DFT results

| Formula | Symmetry | System | experiment | Method | Remark | Result |
|---|---|---|---|---|---|---|
| AlGaIn₂P₄ | #156 | ordered P3m1 structure with 40% unlike-atom pairs | - | GFN1-xTB (tight binding) | - | volume 23.9 Å^3/atom |
| AlB4N3Sb2 | Cm | - | - | PBE | - | N(E) within ~0.2 eV of E_F 0.228 states/eV per atom |
| NbLiO₃ | #12 | +0.5% biaxial strain parallel to (001) | - | PBE | doubtful | average electron effective mass 3.34 mₑ |
| Zn₂CuAg | #123 | uniaxially strained by +3% along [110] | - | PBEsol | - | volume 13.8 Å^3/atom |
| Al₃ScC₃ | #194 | - | - | HSEsol | - | calculated band gap E_g 0.69 eV |
| wurtzite InN | #186 | +3% biaxial strain parallel to (0001) | - | vdW-DF-cx | - | softest optical mode frequency at q = 0 (negative if unstable) 83.71 1/cm |
| pyrochlore Ti₂Lu₂O₇ | - | 2 GPa | - | PBEsol | - | volume 11.2 Å^3/atom |
| gamma-CuBr | #216 | +1% biaxial strain parallel to (001) | - | PET-OMAD-S (machine-learned potential) | - | softest optical mode frequency at q = 0 (negative if unstable) 137.8 1/cm |
| SnScGeSbSe₅ | #156 | +2% biaxial strain in (0001), no Poisson relaxation | - | rVV10 | - | hole eff. mass (directional harmonic avg.) 0.564 mₑ; E(ε) − E(0) 7.114 meV atom⁻¹; average in-plane stress (σ_xx + σ_yy)/2 (tensile > 0) 2.073 GPa |
| NiCo₂Fe₃ | #123 | - | - | PET-OMat-S (machine-learned potential) | - | C44 105.5 GPa; ν (Hill average) 0.397 |
| WN | P63mc | - | - | optB86b-vdW | - | N(E) within ~0.2 eV of E_F 0.705 states/eV per atom; ⟨v_F⟩ 3.537 10⁵ m/s |
| alpha-Ta5Si3 | I4/mcm | -0.5% biaxial strain in the (001) plane | unstrained Ta5Si3 (I4/mcm): volume = 15.76 Å³/atom (diffraction) | SevenNet-l3i5 (machine-learned potential) | - | volume 16.0 Å^3/atom |
| Ti₃ZrSi₄ | #6 | under +0.75% shear between [001] and [010] | - | rSCAN | - | N(E) within ~0.2 eV of E_F 0.285 states/eV per atom |
| SnBr₂ | #62 | -2.4% biaxial strain parallel to (001) | - | vdW-DF-C09 | - | average electron effective mass 0.74 mₑ |
| CSi₅ | #156 | - | - | LDA | - | volume 16.3 Å^3/atom |
| GeSi₂O₆ | #5 | uniaxially strained by -2% along [001] | - | PBE+D3(BJ) | - | calculated E_g (direct) 4.774 eV |
| GaInBi₂O₆ | #187 | - | - | SCAN | - | hole eff. mass (directional harmonic avg.) 1.332 mₑ |
| AlGa₂N₃ | #8 | uniaxially strained by +3% along [100] | - | PBE | - | average electron effective mass 0.19 mₑ |
| hexagonal Li3P | P63/mmc | - | - | PBEsol | without LO-TO splitting | ω_max(Γ) 489 1/cm |
| Si₂Sb₂O | #139 | - | - | PBE | - | E_form -0.37 eV atom⁻¹ |
| ZnAl2Se4 | - | sheet, on the lattice of ZnAl2S4 | - | PBEsol | - | softest optical mode frequency at q = 0 (negative if unstable) 27.41 1/cm |
| TaLi₂SbO₆ | #148 | - | - | PBE0@PBE | - | calculated E_g (direct) 6.052 eV |
| Ru₇Nb₄Ta₃ | #99 | - | - | PET-OMat-S (machine-learned potential) | - | volume 16.2 Å^3/atom |
| TiHfSi₂O₈ | #119 | - | - | HSE06 | - | calculated band gap E_g 4.06 eV |
| ZrCu | #8 | +1.5% biaxial strain parallel to (010) | - | PBEsol | - | volume 17.1 Å^3/atom |
| NiPdCoFe | #99 | - | - | EAM (force field) | without LO-TO splitting | ω_max(Γ) 276 1/cm |
| SnPbS₂ | - | nanosheet | - | PBE | - | calculated E_g (direct) 1.504 eV |
| ilmenite-type TaLiO₃ | #148 | - | TaLiO3 (R3c): smallest direct gap = 4.9 eV (298 K) | r2SCAN | - | calculated E_g (direct) 5.030 eV |
| face-centered cubic Pt | - | - | shear modulus = 60.4 GPa (polycrystal), Young's modulus = 168 GPa (isotropic), C44 = 76.5 GPa (single crystal, 300 K) | PBEsol | - | N(E) within ~0.2 eV of E_F 1.798 states/eV per atom; ⟨v_F⟩ 4.246 10⁵ m/s; arithmetic mean of the Voigt and Reuss shear moduli 65.53 GPa; Young's modulus (Voigt–Reuss–Hill average) 182.6 GPa; C44 78.75 GPa |
| GeSi₃ | #160 | - | - | GFN1-xTB (tight binding) | - | volume 22.5 Å^3/atom |
| ZrTaCN | #156 | uniaxially strained by -2.4% along [11̄00] | - | PBE | - | calculated band gap E_g 0.00 eV |
| Al₃YLa₂O₉ | #65 | - | - | r2SCAN | - | hole eff. mass (directional harmonic avg.) 0.865 mₑ |